DFT results

compound  space group  case  method  remark  result  lab value
hexagonal LiCa2P  P6_3/mmc, #194  -  r²SCAN+rVV10  -  density ρ 1.89 g/cm3; E_coh per atom 3.21 eV atom⁻¹; density of states at the Fermi level 0.095 per eV per atom  -
hexagonal Mn2Ga  P6/mmm, #191  -  PBE  -  density ρ 7.58 g/cm3; energy above the convex hull of competing phases 86 meV atom⁻¹; E_coh per atom 3.48 eV atom⁻¹; density of states at the Fermi level 0.67 per eV per atom  -
tetragonal Cu2GaSe2Br  I-4m2, #119  -  HSE06  -  calculated energy band gap 1.21 eV  -
K2PtCl6-type Rb2TeCl6  -  -  HSEsol  -  calculated min. direct gap 3.50 eV; calculated band gap including spin-orbit coupling 3.14 eV; density ρ 3.17 g/cm3; energy above the convex hull of competing phases -65 meV atom⁻¹  optical gap 2.38 eV (300 K, diffuse reflectance), density 3.146 g/cm³
CuAuBr4  P42/m  -  r²SCAN+rVV10  -  magnetization M 0.00 μB/atom  -
Cs2LiYH6  Fm-3m  -  r2SCAN  -  volume per atom 18.3 Å³ per atom  -
orthorhombic CsAuO2  Cmcm, #63  -  r2SCAN  -  density ρ 6.09 g/cm3; E_coh per atom 3.34 eV atom⁻¹  -
tetragonal ZnSiSb2  I-42d, #122  -  r2SCAN  -  volume per atom 27.5 Å³ per atom  -
monoclinic RhVO4  P2_1, #4  -  r²SCAN+rVV10  -  formation energy -1.90 eV atom⁻¹  -
orthorhombic K2HgTe2  Ibam, #72  -  r²SCAN+rVV10  -  bulk elastic modulus 19 GPa  -
orthorhombic RbPa3O8  Amm2, #38  no spin  r2SCAN  -  density ρ 7.01 g/cm3; E_coh per atom 7.11 eV atom⁻¹  -
BiRuSe  P21/c  -  r2SCAN  -  calculated energy band gap 0.50 eV  -
elpasolite Cs2NaInF6  -  -  HSE06  -  formation energy -2.85 eV atom⁻¹  -
MnNi2  Pnma  -  r2SCAN  the magnetic order is undecided  largest atomic magnetic moment 3.57 μB; net magnetization 1.70 T; absolute spin polarisation at the Fermi level 54 %; lowest energy among non-FM spin configurations, referenced to FM 0.3 meV per magnetic atom  -
rhombohedral Sc3AlO6  R3, #146  -  a learned potential, on a structure that the potential relaxed and DFT didn't  -  volume after relaxation with a machine-learning interatomic potential instead of DFT 10.71 Å³ per atom; MLFF formation energy E_form of the MLFF-optimised structure without DFT re-optimisation -3.780 eV atom⁻¹; machine-learned force field energy above the hull of competing phases (MLFF-optimised geometry, not optimised by DFT) 71 meV atom⁻¹  -
rhombohedral NaHg3O3I  R-3, #148  -  HSE06  -  calculated energy band gap 2.42 eV  -
tetragonal CsNa2Pb2Cl7  I4/mmm, #139  -  r2SCAN  -  volume per atom 31.0 Å³ per atom  -
hexagonal ScBC  P6_3/mmc, #194  -  r2SCAN  -  magnetization M 0.00 μB/atom  -
orthorhombic ordered Rb0.5Na2.5As  Immm, #71  -  HSEsol  -  magnetization M 0.00 μB/atom  -
Cs2Pt3S4  Fmmm  -  PBE  -  formation energy -0.77 eV atom⁻¹  -
orthorhombic CsCuUTe3  Cmcm, #63  -  r²SCAN+rVV10  -  magnetization M 0.00 μB/atom  -
scheelite-type CaMoO4  I4_1/a, #88  -  r2SCAN  -  calculated min. direct gap 3.81 eV  band gap 3.79 eV (tetragonal scheelite, powder, UV-vis diffuse reflectance)
cubic TiIrSn  F-43m, #216  -  the learned potential PET-OMATPES  -  energy of the lowest-lying other structure found minus that of the crystal (machine-learning interatomic potential at its own optimised geometries) 37 meV atom⁻¹  -
La2ZnNiO6  R-3  -  r²SCAN+U  -  magnetization M 0.00 μB/atom  -